First-principles data

Task: estimate the HSEsol result for Nb substituting for Hf (site 1 of 2) in Hf2GeSiO8 [Cmm2] (1 in 8).
Answer: computed largest spacing between adjacent energy levels near the Fermi level 2.212 eV, computed energy gap between occupied and unoccupied states 2.068 eV, M_tot per cell 1 μ_B and maximum local spin moment 0.428 μ_B

Task: estimate the HSE06 hybrid DFT result for substitutional In on the Cd site (site 1 of 3) in Cd3 Hg1 S6 Zn2 [No. 156] (1 in 12).
Answer: computed largest spacing between adjacent energy levels near the Fermi level 1.326 eV and computed energy gap between occupied and unoccupied states 0.000 eV

Q: What does r2SCAN meta-GGA give for Cd1 Cu2 Se4 Si1 [No. 31]?
A: The computed largest spacing between adjacent energy levels near the Fermi level is 0.796 eV and the computed energy gap between occupied and unoccupied states is 0.796 eV.

Q: What does DFT-LDA give for Al4 Ga1 In2 P7 [No. 44]?
A: The computed largest spacing between adjacent energy levels near the Fermi level is 1.228 eV and the computed energy gap between occupied and unoccupied states is 1.228 eV.

Task: estimate the revTPSS result for Cd1 Pb3 S2 Se2 [No. 160].
Answer: computed largest spacing between adjacent energy levels near the Fermi level 0.599 eV and computed energy gap between occupied and unoccupied states 0.599 eV

Q: What does DD-RSH-CAM give for Na substituting for Li in LiPbBr3 [P21/m] (1 in 6)?
A: The computed largest spacing between adjacent energy levels near the Fermi level is 4.987 eV and the computed energy gap between occupied and unoccupied states is 4.987 eV.

Measurements on Al2O3 (C2/m) find a band gap of 7.4 eV (θ).
Task: estimate the B3LYP result for theta-Al2O3 [No. 12].
Answer: computed largest spacing between adjacent energy levels near the Fermi level 7.072 eV and computed energy gap between occupied and unoccupied states 7.072 eV

Task: estimate the mTASK result for substitutional Cl on the F site (site 1 of 2) in F4 H1 Li5 [No. 166] (1 in 16).
Answer: computed largest spacing between adjacent energy levels near the Fermi level 9.780 eV and computed energy gap between occupied and unoccupied states 9.780 eV

Q: What does RS-DDH give for substitutional Bi on the Sn site in Cd1 Na2 Sn1 Te4 [No. 82] (1 in 4)?
A: The computed largest spacing between adjacent energy levels near the Fermi level is 0.850 eV, the computed energy gap between occupied and unoccupied states is 0.767 eV, the M_tot per cell is 1 μ_B and the maximum local spin moment is 0.142 μ_B.

Q: What does HSE06 hybrid DFT give for Mn substituting for Cd (site 1 of 2) in Mg2BeCdS4 [R3m] (1 in 6)?
A: The computed largest spacing between adjacent energy levels near the Fermi level is 3.047 eV, the computed energy gap between occupied and unoccupied states is 3.047 eV, the M_tot per cell is 5 μ_B and the maximum local spin moment is 4.427 μ_B.

Task: estimate the HSE06 hybrid DFT result for a neutral missing Se atom (site 4 of 5) in Bi1 Sb1 Se5 Sn2 [No. 8] (36-atom cell) (remark: doubtful).
Answer: computed largest spacing between adjacent energy levels near the Fermi level 0.287 eV and computed energy gap between occupied and unoccupied states 0.287 eV

Experiment gives MgO2 (Pa-3) an optical gap of 4.41 eV (nanostructure, UV-Vis absorption).
Q: What does DFT (PBEsol) give for Be substituting for O in MgO2 [Pa-3] (6.25% Be)?
A: The computed largest spacing between adjacent energy levels near the Fermi level is 2.021 eV and the computed energy gap between occupied and unoccupied states is 2.021 eV.

When undoped N1 O2 Sr1 Ta1 (tetragonal perovskite, I4/mcm) is measured, the band gap is 2.1 eV (powder, diffuse reflectance).
Q: What does HSE06 hybrid DFT give for a neutral missing O atom (site 2 of 6) in N1 O2 Sr1 Ta1 [No. 6] (30-atom cell)?
A: The computed largest spacing between adjacent energy levels near the Fermi level is 0.911 eV, the computed energy gap between occupied and unoccupied states is 0.789 eV, the M_tot per cell is 0.000 μ_B and the maximum local spin moment is 0.000 μ_B.

When undoped MgSiN2 (Pna21) is measured, the band gap is 5.6 eV (X-ray emission and absorption).
Q: What does HSE06 hybrid DFT give for substitutional Mn on the Si site in beta-NaFeO2-type MgSiN2 (1 in 8)?
A: The computed largest spacing between adjacent energy levels near the Fermi level is 2.028 eV, the computed energy gap between occupied and unoccupied states is 2.028 eV, the M_tot per cell is 3 μ_B and the maximum local spin moment is 2.650 μ_B.

Q: What does r2SCAN meta-GGA give for substitutional Sb on the C site in C3 Sc4 [No. 220] (1 in 12)?
A: The computed largest spacing between adjacent energy levels near the Fermi level is 0.466 eV and the computed energy gap between occupied and unoccupied states is 0.000 eV.

Task: estimate the r2SCAN meta-GGA result for S substituting for N (site 1 of 4) in HfTi5N4O6 [Cm] (1 in 12).
Answer: computed largest spacing between adjacent energy levels near the Fermi level 1.954 eV and computed energy gap between occupied and unoccupied states 0.000 eV